Computed values

the (100) PbSc2O4 surface (space group Pnma, No. 62) was studied in r2SCAN, where its ionization potential equals 4.97 eV. The (210) surface of SrBeF4 (space group Pnma) was studied in r2SCAN, where its ionization potential equals 9.09 eV. the (0001) BaNb2WO6 surface (space group P-62m, No. 189) was studied in r2SCAN, where its ionization potential equals 1.84 eV. the (10-1) copper germanate surface (space group P2/m, No. 10) was studied in r²SCAN+U+rVV10, where its ionization potential equals 7.20 eV. Within r2SCAN, the (120) ordered Mg0.5Zn0.5O surface (space group Pna2_1, No. 33) is found to have an ionization potential of 5.73 eV. Within r²SCAN+rVV10, the (010) surface of Zn3GaS4Cl (space group Cmc21) is found to have an ionization potential of 7.71 eV. the (1-10) V2W2O11 surface (space group P-1, No. 2) was studied in r²SCAN+U+rVV10, where its ionization potential equals 8.43 eV. Within r²SCAN+rVV10, the (001) surface of W3Te4Se2 (space group C2/c) is found to have an ionization potential of 4.97 eV. Within r2SCAN, a (100)-oriented surface of kyawthuite (bismuth antimonate) is found to have an ionization potential of 5.62 eV. the (11-20) ordered Ge0.75Si0.25 surface (space group P3m1, No. 156) was studied in r²SCAN+rVV10, where its ionization potential equals 4.96 eV. Within r2SCAN, the (111) surface of Cs2AgBiCl6 double perovskite (space group Fm-3m) is found to have an ionization potential of 5.76 eV. In the lab, Cs2AgBiCl6 (Fm-3m) shows an ionisation energy of 6 eV (film, UPS). The (001) surface of GaNb2O5 (space group P21/m) was studied in r2SCAN, where its ionization potential equals 4.07 eV.